Q: What does HSE06@PBE give for the chalcopyrite MgSiP2(110) surface (space group I-42d, #122) (thickness t = 12.2 Å)?
A: The electron affinity is 4.0 eV.

Task: estimate the DFT-PBE result for a neutral S interstitial in sulvanite-type Cu3TaS4 (space group P-43m) (32-atom cell).
Answer: largest shift of a host atom 1.024 Å

Q: What does DFT-PBEsol give for the orthorhombic Ge(001) surface (space group Cmcm, #63) (19.8 Å film with H-terminated surfaces)?
A: The calculated band gap is 0.2 eV.

Task: estimate the MACE-MPA-0 (machine-learned potential) result for the point defect Pd_{Cu} in tetragonal Al5CuMoW (space group P4/mmm, #123) (1 out of 4).
Answer: substitution energy 0.1 eV

Q: What does DFT-PBE give for rhombohedral Fe2O3 (space group R-3c, #167)?
A: The density of states within about 0.2 eV of the Fermi level is 0.804 states/eV per atom, the spin polarisation near the Fermi level is -97.16 % and the largest spin moment on one atom is 0.938 μB.
In experiments on it, the ordered moment is 4.9 μB (hematite, for Fe, bulk).

Task: estimate the DFT (LDA) result for the orthorhombic CuNi2Ir(110) surface (space group Pmmm, #47) (thickness t = 8.5 Å).
Answer: density of states within about 0.2 eV of the Fermi level 1.679 states/eV per atom, spin polarisation near the Fermi level -14.41 % and largest spin moment on one atom 0.300 μB

Task: estimate the PBE+D3(BJ) result for a 2D sheet of rhombohedral B4N3P (space group R-3m, #166) (number of layers: 1).
Answer: calculated smallest direct gap 3.369 eV

Task: estimate the DFT (r2SCAN) result for the monoclinic AlPt2Mg(001) surface (space group P2_1, #4) (thickness t = 14.9 Å).
Answer: work function 4.1 eV

Q: What does Tersoff (force field) give for the trigonal SiC(11-20) surface (space group P3m1, #156) (thickness t = 6.2 Å)?
A: The surface energy is 2.3 J/m².
In the lab, SiC (phase not stated) shows a mean surface energy of 2.8 J/m² (ceramic).

Task: estimate the B3LYP result for the point defect Sb_{S} (next to 3 Cr and 1 Cu) in tetragonal Cr4AlCuS8 (space group I-4m2, #119) (1 out of 16).
Answer: calculated widest gap near the Fermi level 0.861 eV, calculated gap between filled and empty levels 0.861 eV, net spin moment of the cell 23 μB and largest spin moment on one atom 3.072 μB

Q: What does DFT (r2SCAN) give for the half-Heusler SnNiHf(110) surface (space group F-43m, #216) (thickness t = 6.5 Å)?
A: The surface energy is 2.1 J/m².

Task: estimate the MACE-MPA-0 (machine-learned potential) result for the hcp La(0001) surface (space group P6_3/mmc, #194) (thickness t = 11.9 Å).
Answer: surface energy 0.6 J/m²

Q: What does PBE+D3 give for a (10-10) slab of GaN (thickness ≈ 14 Å, B substituted for the outermost Ga)?
A: The electron affinity is 3.9 eV.

Q: What does MACE-MPA-0+D3(BJ) (machine-learned potential) give for the cubic AlP(110) surface (thickness t = 13.6 Å)?
A: The surface energy is 1.1 J/m².

Q: What does DFT (r2SCAN) give for the neutral point defect O_{i} in hexagonal close-packed Ti (36-site supercell, all Δμ = 0 relative to the elemental phases)?
A: The formation energy is -6.1 eV.

Task: estimate the MACE-MPA-0+D3(BJ) (machine-learned potential) result for the neutral point defect V_{S} (site 2 of 3) in orthorhombic Mo2S3Se (space group Pmn2_1, #31) (24-site supercell, all Δμ = 0 relative to the elemental phases).
Answer: formation energy 3.1 eV

Q: What does DFT (LDA) give for the trigonal MoTiN2(10-10) surface (space group P-3m1, #164) (thickness t = 7.4 Å)?
A: The density of states within about 0.2 eV of the Fermi level is 0.579 states/eV per atom.

Q: What does DFT (r2SCAN) give for As substituting for Pb (6-fold site) in Rh3Pb2Se2 (space group R-3m) (1 in 8)?
A: The substitution energy is 0.8 eV.

Task: estimate the optB88-vdW result for Ta2NbW3C5 (space group P1).
Answer: formation energy -0.3 eV per atom

Q: What does DFT-PBE give for the triclinic Fe2BaP2O8(100) surface (space group P-1, #2) (thickness t = 8.1 Å)?
A: The calculated band gap is 0.4 eV.
As measured, bulk Fe2BaP2O8 (R-3) has an optical gap of 1.5 eV (optical spectroscopy).

Task: estimate the DFT-PBEsol result for the hexagonal GaSr3N3(0001) surface (space group P6_3/m, #176) (thickness t = 10.7 Å).
Answer: electron affinity 2.8 eV

Task: estimate the DFT-PBEsol result for Cu substituting for Co in PtCoO2 (space group R-3m) (14.3% Cu).
Answer: spin polarisation near the Fermi level -14.92 %

Q: What does DFT-PBEsol give for the monoclinic Pt2CoRh(010) surface (space group C2/m, #12) (thickness t = 4.0 Å)?
A: The net magnetic moment is 0.9 μB per atom.

Task: estimate the DFT-PBE result for the (110) surface of BN (space group F-43m) (3.8 Å film).
Answer: ionization potential 6.2 eV

Q: What does PET-OMAD-S (machine-learned potential) give for monoclinic AlGa2Y2N5 (space group Cm, #8)?
A: The highest zone-centre vibration of the computed cell is 700.6 cm⁻¹.

Task: estimate the DFT-PBE result for monoclinic Al3GaB2As5P (space group Cm, #8).
Answer: formation energy -0.2 eV per atom

Task: estimate the DFT-PBEsol result for WMoSe4 (space group Pmmn) (remark: doubtful: it includes the strain energy of another functional's geometry).
Answer: formation energy -0.6 eV per atom

Task: estimate the PBE0@PBE result for the monoclinic AlInO3(100) surface (space group C2/m, #12) (thickness t = 18.9 Å).
Answer: calculated smallest direct gap 4.929 eV

Q: What does DFT-PBEsol give for the orthorhombic Ni2CoSi6(110) surface (space group Immm, #71) (thickness t = 6.2 Å)?
A: The surface energy is 1.4 J/m².

Task: estimate the DFT-PBEsol result for the zinc-blende AlAs(110) surface (thickness t = 18.2 Å).
Answer: ionization potential 5.4 eV
In experiments on AlAs (F-43m), the ionisation energy is 6 eV.

Task: estimate the revPBE result for a (10-10) slab of Sn2CuAu (thickness ≈ 7 Å, Bi substituted for the outermost Sn).
Answer: work function 4.3 eV

Q: What does DFT (r2SCAN) give for the (100) surface plane of scrutinyite (PbO2) (thickness t = 7.6 Å)?
A: The electron affinity is 7.3 eV.